Simulation summary

1. orthorhombic SnO (Cmc2₁): rev-vdW-DF2 atomic volume 17.9 Å3/atom [lab value: volume 19.88 Å³/atom (diffraction)]
2. trigonal Ti₂SSe₂Te (P3m1): rev-vdW-DF2 length of lattice vector a 3.481 Å, unit-cell parameter c 12.95 Å, calculated density 5.051 g/cm^3, mean nearest-neighbour distance 2.562 Å, shortest bond length from Te to its first coordination sphere 2.813 Å, longest Te–X distance (X = first-shell neighbor) 2.813 Å
3. trigonal InTlBi₂ (P3m1): r2SCAN meta-GGA atomic volume 40.0 Å3/atom
4. monoclinic In₃Se₂S (Cm): SevenNet-0+D3(BJ) (machine-learned potential) atomic volume 28.5 Å3/atom
5. tetragonal Sr₂RhO₄ (I4/mmm), at 9 gigapascals: GGA-PBE volume change -6.039 %
6. tetragonal Ga₃P₂As (I4̄m2), in the unit cell of In₃P₂As: GFN1-xTB (tight binding) elastic stiffness constant C44 27.96 GPa, Poisson's ratio (Hill) 0.148, polycrystalline longitudinal sound velocity 4.197 km s⁻¹, polycrystalline shear wave velocity 2.697 km s⁻¹, Debye temperature derived from elastic moduli 293.8 K
7. rhombohedral ordered Ta₀.₂₅Nb₀.₇₅S₂ (R3m): DFT-LDA lowest q = 0 optical phonon frequency ν_opt (minus sign if imaginary) 94.60 cm^-1
8. tetragonal LiAuSb (P4₂22): r²SCAN+D3(BJ) atomic volume 21.9 Å3/atom
9. Sn₃WS₄Se₄, 2D form: GGA-PBE DOS near EF (about ±0.2 eV) 0.316 states/eV per atom
10. orthorhombic ordered In₀.₅Ga₀.₅As (Aem2): PBE0 calculated band gap 1.46 eV [lab value: In0.5Ga0.5As (alloy): band gap 0.8 eV (polycrystal, 100 K, direct, n = 5e16 to 2.5e18 cm-3, photoconductivity)]
11. trigonal ScCu₂InO₄ (P3̄m1): PET-OMAD-S+D3(BJ) (machine-learned potential) atomic volume 12.8 Å3/atom
12. ZrBr₂, 2D form, in the unit cell of ZrI₂: HSE06@PBE electron affinity (EA) 3.57 eV
13. monoclinic MnFeP₂ (Cm): GGA-PBE (remark: doubtful: it includes the strain energy of another functional's geometry) E_f -0.61 eV/atom
14. orthorhombic CoSi₂ (Cmce): GGA-PBE DOS near EF (about ±0.4 eV) 0.305 states/eV per atom
15. trigonal Mg₂ZnO₃ (P3̄m1): PET-OMat-S (machine-learned potential) (remark: without LO-TO splitting) ω_max(Γ) 596 cm^-1
16. hexagonal MgVHg₆ (P6̄m2): PET-OMat-S (machine-learned potential) (remark: doubtful: it relaxed to a cell whose proportions differ from the given one's by over 8%) E_f 0.16 eV/atom
17. ZrO2 (P42/nmc): GGA-PBE lowest q = 0 optical phonon frequency ν_opt (minus sign if imaginary) 73.19 cm^-1, one-third of the trace of the high-frequency dielectric tensor 5.486, n_avg (long-wavelength limit, mean over directions) 2.342, refractive index difference ne − no -0.158 [lab value: electronic permittivity 4.9 (tetragonal, orientation average); ZrO2 (phase not stated): size of the birefringence 0.07; ZrO2 (tetragonal, P42/nmc): refractive index 2.05 (film, visible region, approximate)]
18. Ge2Bi3SbTe8, sheet, +3% biaxial strain in its plane: GGA-PBEsol energy relative to the unstrained structure 12.39 meV per atom, mean in-plane 2D stress (positive = tensile) 2.805 N/m
19. monoclinic BaSeTe (Cc): HSE06@PBE calculated band gap 1.05 eV
20. monoclinic K₂VTa₆O₁₈ (C2/m): PBE+U length of lattice vector a 13.15 Å, b lattice parameter 7.606 Å, unit-cell parameter c 8.293 Å, β (conventional cell) 90.70 °
21. orthorhombic ordered In₀.₅Al₀.₅N (Pmn2₁), +3% biaxial strain parallel to (001): PBE+D3(BJ) calculated minimum direct band gap 1.008 eV [lab value: In0.5Al0.5N (alloy, wurtzite, P63mc): optical gap 2.56 eV (film, sputtered on sapphire, degenerate n-type 10^20-10^21 cm-3, Burstein-Moss shifted)]
22. LiOsO3 (R-3c), -1.5% biaxial strain in the (0001) plane: RPBE DOS near EF (about ±0.2 eV) 0.554 states/eV per atom
23. KLiTaNbO6 (R3): GGA-PBE (remark: doubtful: it includes the strain energy of another functional's geometry) E_f -2.57 eV/atom
24. trigonal YInAl₂O₆ (P3̄m1), in the unit cell of ScInAl₂O₆: HSE06 hybrid DFT calculated minimum direct band gap 5.139 eV